DFT results

Within r²SCAN, Zr2LaNaO6 (space group P4/mmm) (under 16 GPa pressure) is found to have a calculated VBM–CBM gap of 3.92 eV. SnSi2O6 (space group C222) (at 5 GPa) was studied in GGA-PBE, where its average electron effective mass equals 0.65 mₑ. VWS2Se2 (space group P3m1) (+1.2% equibiaxial strain in (0001)) was studied in rev-vdW-DF2, where its DOS near E_F (about ±0.2 eV) equals 0.327 states/eV per atom, its near-E_F spin polarization equals -47.25 %, its highest spin moment of any atom equals 0.730 μB, its energy relative to the unstrained structure equals 3.659 meV/atom and its mean in-plane stress σ_∥ (positive = tensile) equals 2.628 GPa. Within GGA-PBEsol, Cu4PtCo2 (space group R3m) ((0001) biaxial strain, ε_∥ = -3.6%, ε_⊥ = 0) is found to have a DOS near E_F (about ±0.2 eV) of 0.719 states/eV per atom, a near-E_F spin polarization of -54.51 %, a highest spin moment of any atom of 1.642 μB, an energy relative to the unstrained structure of 54.00 meV/atom and a mean in-plane stress σ_∥ (positive = tensile) of -22.29 GPa. CGe4Si7 (space group Cm) was studied in r²SCAN, where its volume equals 19.1 Å^3/atom. Within GGA-PBEsol, VTaCN (space group P3m1) is found to have a volume of 10.0 Å^3/atom. BeHg3O4 (space group I-42m) was studied in WC, where its formation energy per atom equals -0.94 eV/atom. WNb3Se8 (space group Cmmm) (under 6 GPa pressure) was studied in LDA, where its DOS near E_F (about ±0.4 eV) equals 0.616 states/eV per atom. BaCuPbO4 (space group I4mm) (+2.25% biaxial strain in the (100) plane) was studied in PET-MAD-S 1.6 (machine-learned potential), where its volume equals 14.4 Å^3/atom. Within PBE+D3(BJ), TaPt4S10 (space group C2/m) (-1% biaxial strain in the (100) plane) is found to have an energy relative to the unstrained structure of 1.466 meV/atom and a mean in-plane stress σ_∥ (positive = tensile) of -1.192 GPa. Within GGA-PBEsol, ordered InP0.25As0.75 (space group P-43m) (uniaxial strain ε = +0.8% along [111]) is found to have an energy relative to the unstrained structure of 0.415 meV/atom and a stress along the uniaxial loading direction (positive for tension) of 0.672 GPa. Within r²SCAN, InBiPbTe4 (space group I-4m2) is found to have a volume of 35.5 Å^3/atom. Within WC, A15 GaNb3 is found to have a DOS near E_F (about ±0.2 eV) of 1.558 states/eV per atom. EuIn2Si2 (space group P4mm) was studied in WC, where its calculated VBM–CBM gap equals 0.00 eV. Lu2O2Se (space group P-3m1) was studied in SevenNet-l3i5 (machine-learned potential), where its volume equals 16.3 Å^3/atom. A two-dimensional (2D) nanosheet of NbO2 was studied in GGA-PBE (remark: without LO-TO splitting), where its maximum zone-center phonon frequency (no LO-TO splitting) equals 609 cm^-1. hexagonal-diamond Ge (space group P6_3/mmc) (+1.5% equibiaxial strain in (0001)) was studied in GGA-PBEsol (remark: doubtful; without LO-TO splitting), where its maximum zone-center phonon frequency (no LO-TO splitting) equals 288 cm^-1. Measurements on unstrained Ge (4-layer polytype, P63/mmc) find a highest zone-centre phonon of 299 cm⁻¹ (powder, Raman). Within GGA-PBEsol, NaCl-type SrO (uniaxial strain ε = +1% along [001]) is found to have an energy relative to the unstrained structure of 0.763 meV/atom and a stress along the uniaxial loading direction (positive for tension) of 1.556 GPa. Ta2NbTi2C5 (space group R3m) (under 3 GPa pressure) was studied in optB88-vdW, where its DOS near E_F (about ±0.2 eV) equals 0.304 states/eV per atom. Cu2InGaO4 (space group P-3m1) (at 3 GPa) was studied in MACE-MPA-0 (machine-learned potential), where its volume equals 12.6 Å^3/atom. Within GGA-PBE, Sn4Pd (space group Ccce) is found to have a volume of 24.9 Å^3/atom. Experimentally, it has a volume of 23.55 Å³/atom (diffraction). M'-TaYO4 (space group P2/c) (uniaxial strain ε = -2% along [001]) was studied in GGA-PBEsol, where its energy relative to the unstrained structure equals 3.820 meV/atom and its stress along the uniaxial loading direction (positive for tension) equals -4.814 GPa. In2Al3Sb2As3 (space group R3m) was studied in MACE-MPA-0 (machine-learned potential), where its arithmetic mean of the Voigt and Reuss shear moduli equals 22.46 GPa, its E_VRH equals 59.10 GPa, its elastic stiffness coefficient c11 equals 86.22 GPa, its elastic stiffness coefficient c12 equals 35.52 GPa, its elastic stiffness coefficient c13 equals 33.76 GPa and its elastic stiffness coefficient c33 equals 103.0 GPa. A sheet of In4TeSeS2 was studied in HSE06@PBE (remark: doubtful), where its E_vac − E_VBM equals 6.08 eV.